At the vdW-DF3-opt2 level, rhombohedral CuF6Nb8S16Si2 [#160] shows an exfoliation energy of 7.5 meV/Å².
Measurements on CuInTe2 (I-42d) find a volume of 29.33 Å³/atom (diffraction). According to r2SCAN+rVV10, chalcopyrite copper indium telluride has a volume of 30 Å³ per atom.
According to r2SCAN meta-GGA, CsPd6S2 [P-3] has a density of 7.02 g/cm³, an energy above competing phases of 109 meV/atom, a cohesive energy of 3.81 eV/atom and a states at Fermi level of 0.89 per eV per atom.
According to HSE06 hybrid DFT, tetragonal BaCuRbSe4Sn [#82] has a volume of 31 Å³ per atom.
According to r2SCAN+U, a beta-manganese dioxide(110) slab (on: cation) (remark: with the H2O split) has an adsorption energy of H2O on a metal or metalloid ion of -1.40 eV and an adsorption energy of H2O on a metal or metalloid ion less that of NH3 of 0.32 eV.
According to r2SCAN meta-GGA, orthorhombic Ca2O3Zn [#36] has a density of 3.65 g/cm³, an energy above competing phases of 99 meV/atom and a cohesive energy of 4.94 eV/atom.
At the r2SCAN meta-GGA level, orthorhombic SScSiY [#63] shows a volume of 20 Å³ per atom.
At the r2SCAN meta-GGA level, tetragonal Ba2Gd5Sb5Te2 [#139] shows a volume of 34 Å³ per atom.